Computed values

Formula, Symmetry, Case, Functional, Remark, Mean atomic volume [A^3/atom], observed
tetragonal ZrSrO₃, "I4/mcm, no. 140", -, rigid-ion Morse (force field), -, 14, ZrSrO3 (Pnma): volume 13.79 Å³/atom (diffraction)
CoTiGe, "P6̄2m, no. 189", biaxially strained by +1.2% in the (112̄0) plane, PBE, -, 14, -
AlMg, "R3̄m, no. 166", uniaxial strain ∥ [11̄00]: +0.5%, PET-OMat-S (machine-learned potential), -, 19, -
Mo₂WNb, "P2/m, no. 10", biaxially strained by +2% in the (001) plane, revTPSS, -, 16, -
Pt₂Fe₅Ru, "Cmmm, no. 65", -, MACE-MPA-0 (machine-learned potential), -, 13, -
AgCuCo₂, "P3m1, no. 156", -, PET-OMat-S (machine-learned potential), -, 13, -
TaVO4, Cmmm, -, PBE, -, 11, -
InAgAu₄La₂, "R3̄m, no. 166", -, MACE-MPA-0 (machine-learned potential), doubtful: it relaxed to a cell whose proportions differ from the given one's by over 8%, 24, -